Computed values

r2SCAN, of the electrons alone, at long wavelengths gives LuAgSe2 in P-3m1 a refractive index of 2.934 and a birefringence of 0.041. r2SCAN, of the electrons alone, at long wavelengths gives Mg5ScAl7Si5N18 in P1 a refractive index of 2.070 and a birefringence of 0.048. r2SCAN, of the electrons alone, at long wavelengths gives PaO2Br in Cmcm a refractive index of 2.081 and a birefringence of 0.237. r2SCAN, of the electrons alone, at long wavelengths predicts that the hafnium fluoride Hf3F11 in C2 has a refractive index of 1.806 and a birefringence of 0.214. r2SCAN, of the electrons alone, at long wavelengths predicts that NaC4N3 (NaTCM) in P6322 has a refractive index of 1.588 and a birefringence of 0.280. r2SCAN, of the electrons alone, at long wavelengths predicts that ordered K0.7Na0.3Cl in Cmmm has a refractive index of 1.512 and a birefringence of 0.002. r2SCAN, of the electrons alone, at long wavelengths gives monoclinic ruthenium tetraphosphide a refractive index of 3.986 and a birefringence of 0.143. r2SCAN, of the electrons alone, at long wavelengths predicts that the rubidium lithium zirconium telluride Rb2Li2ZrTe4 in C2/m has a refractive index of 2.664 and a birefringence of 0.732. r2SCAN, of the electrons alone, at long wavelengths gives Cs3Ta(O2)4 in I-42m a refractive index of 1.660 and a birefringence of 0.014. r2SCAN, of the electrons alone, at long wavelengths gives Cs2BaF4 in Cmmm a refractive index of 1.395 and a birefringence of 0.042. r2SCAN, of the electrons alone, at long wavelengths predicts that SmTiTaO6 in Pna21 has a refractive index of 2.273 and a birefringence of 0.137. r2SCAN, of the electrons alone, at long wavelengths gives NaBa(CO3)F in P-6m2 a refractive index of 1.584 and a birefringence of 0.089. When NaLiSO4 (P31c) is measured, the refractive index is 1.495 (powder, at 589 nm, along c, grain immersion in white light). r2SCAN, of the electrons alone, at long wavelengths gives NaLiSO4 (sodium lithium sulfate) in Pnma a refractive index of 1.491 and a birefringence of 0.043. r2SCAN, of the electrons alone gives the lithium mercury sulfide LiHgS in I4/mmm a refractive index of 1.990. r2SCAN, of the electrons alone, at long wavelengths gives SmSbO4 (samarium orthoantimonate) in P21/c a refractive index of 2.026 and a birefringence of 0.057. r2SCAN, of the electrons alone, at long wavelengths gives perovskite YGaO3 in Pnma a refractive index of 2.049 and a birefringence of 0.031.